[rev-vdW-DF2] WSeTe (P-6m2), In substituting for W (next to 6 Se), 1 in 8: substitution energy = 3.13 eV
[LAK] Pb2SnSe3 (P-3m1), neutral Sn vacancy, 24-atom cell: calculated largest eigenvalue gap in the neighborhood of the Fermi level = 0.422 eV, calculated HOMO-LUMO energy gap ΔE_HL = 0.000 eV [experiment: Pb2SnSe3 (alloy, Fm-3m): band gap 0.1 eV (film, doped, 2 K, infrared Landau-level magneto-spectroscopy)]
[DFT-r2SCAN] HfZrN2 (I41/amd, #141), neutral Zr-on-Hf antisite defect, supercell size: 32 atoms: DOS within ~0.4 eV of E_F = 0.311 states/eV per atom
[PET-OMat-S (machine-learned potential)] (100) WMo5 surface (P2/m, #10), 10.8 Å slab: surface formation energy = 3.04 J m-2
[SCAN] GeSiO4 (C2221), (110) surface, 15.0 Å film: electron affinity = 3.69 eV
[SevenNet-0 (machine-learned potential)] Al4Te2SeS, P substitutional on S in a sheet, sublattice concentration 1/4: substitution energy = 0.92 eV
[WC] gamma′-Cu3Al: DOS within ~0.4 eV of E_F = 0.317 states/eV per atom
[DFT-PBEsol] TaW2N3 (Pm, #6): DOS within ~0.4 eV of E_F = 0.447 states/eV per atom
[RPBE] CoTi (Pm-3m), (110) surface, 8.3 Å film (remark: doubtful: it includes the strain energy of another functional's geometry): surface formation energy = 1.74 J m-2
[DFT-PBE] tungsten(IV) telluride (WTe2), two-dimensional crystal: electron affinity = 3.58 eV
[PW91] LiAl3 (I4/mmm, #139): DOS within ~0.2 eV of E_F = 0.331 states/eV per atom, average band velocity magnitude at E_F = 11.09 10⁵ m/s
[PET-MAD-S 1.6 (machine-learned potential)] SnGe2 (P3m1), neutral F interstitial, 24-atom cell, Ge-rich: E_form = -2.20 eV
[DFT (LDA)] CuIr (P4/mmm, #123): average volume per atom = 12.6 Å³ per atom
[SevenNet-l3i5 (machine-learned potential)] strontium titanium trioxide (SrTiO3) (Amm2, #38), neutral Sr vacancy, pure-element reservoirs, 40-atom supercell: E_form = 8.20 eV
[PW91] diindium trioxide (In2O3) (C2/m, #12), (100) surface, 5.8 Å slab: calculated energy gap = 0.84 eV [experiment: bulk In2O3 (Ia-3): band gap 2.6 eV]
[PW91] CdMnSe2 (R3m, #160) (remark: doubtful: it includes the strain energy of another functional's geometry): E_f = -0.50 eV atom⁻¹
[DFT-PBE] (010) NbW3 surface (Cmmm, #65), 9.0 Å slab (remark: doubtful): DOS within ~0.2 eV of E_F = 0.671 states/eV per atom
[PBE+D3(BJ)] beta-TeO2 (Pbca), sheet, 2 layers: harmonic mean of the directional hole effective masses = 0.564 m_e
[HSE06@PBE] (11-20) Cd2SeTe surface (P3m1, #156), 9.1 Å slab: electron affinity = 3.96 eV
[DFT-PBEsol] Ga5PAs4 (Cm, #8): calculated largest eigenvalue gap in the neighborhood of the Fermi level = 0.676 eV, calculated HOMO-LUMO energy gap ΔE_HL = 0.676 eV [experiment: GaP0.2As0.8 (alloy, F-43m): band gap 1.65 eV (300 K, direct, electroreflectance)]
[LAK] (11-20) Zn2SeTe surface (P3m1, #156), 8.2 Å slab (remark: doubtful: it includes the strain energy of another functional's geometry): surface formation energy = 0.24 J m-2
[DFT-PBEsol] Ga3Al2Sb5 (Imm2, #44): average volume per atom = 28.9 Å³ per atom
[DFT-r2SCAN] Cd2Hg2SeTe3 (R3m, #160): average volume per atom = 33.8 Å³ per atom
[DFT-PBE] ScMg2 (I41/amd), In substituting for Mg (next to 7 Mg and 7 Sc), 6.25% In: DOS within ~0.4 eV of E_F = 0.890 states/eV per atom
[DFT (LDA)] KNaLi2Se2 (P4mm, #99), Br substitutional on Se (site 1 of 2), sublattice concentration 1/8 (remark: doubtful: it includes the strain energy of another functional's geometry): substitution energy = 0.76 eV
[DFT-PBE] SnGeSi6O16 (C2/m, #12): harmonic mean of the directional hole effective masses = 1.341 m_e, ΔH_mix relative to GeSi3O8 (P2/m) and SnSi3O8 (P2/m) = 5.704 meV per atom
[MACE-MPA-0 (machine-learned potential)] CaMgGe4O10 (P1, #1) (remark: doubtful): ΔH_mix relative to CaGe2O5 (P-1) and MgGe2O5 (P-1) = 14.22 meV per atom
[DFT-PBE] (111) alpha′-Ag3In surface, 12.2 Å slab: surface formation energy = 0.57 J m-2
[DFT-PBE] MgZnF4 (P-421m, #113) (remark: without LO-TO splitting): highest optical phonon frequency at Γ = 492 cm^-1
[DFT (LDA)] beta-zirconium chloronitride, two-dimensional crystal, 1L: calculated direct band gap = 2.090 eV [experiment: bulk ZrNCl (R-3m): smallest direct gap 3.4 eV (at an unstated temperature, by optical absorption)]
[vdW-DF] Mn8Ru4Si3Ge (P-43m, #215) (remark: doubtful: the average over energy may be far from the value at the Fermi level itself, and can even change the other way): spin polarization P close to the Fermi level = 77.63 %
[MS2] germanium (Ge), (001) surface, H-terminated 8.5 Å slab: calculated direct band gap = 1.592 eV